Simulation summary

Task: estimate the vdW-DF3-opt2 result for LaAu2Ge2 in I4/mmm.
Answer: lattice constant a 4.472 Å and lattice constant c 10.459 Å
When it is measured, a = 4.422, c = 10.45 Å (ThCr2Si2-type tetragonal, 300 K, powder XRD).

Q: What does PBE0 give for bcc vanadium metal?
A: The lattice constant a is 2.981 Å.
When V (Im-3m) is measured, a = 3.04 Å (bcc, 298 K).

Task: estimate the vdW-DF3-opt2 result for Hg3AsS4Cl in P63mc, #186.
Answer: lattice constant a 7.523 Å and lattice constant c 8.895 Å
When Hg3AsS4Cl (P63mc) is measured, a = 7.451, c = 9.003 Å (hexagonal).

Task: estimate the vdW-DF3-opt2 result for Tl2TeBr6 in P4/mnc.
Answer: lattice constant a 7.265 Å and lattice constant c 11.045 Å
Experiment gives it a = 7.468, c = 10.682 Å (diffraction).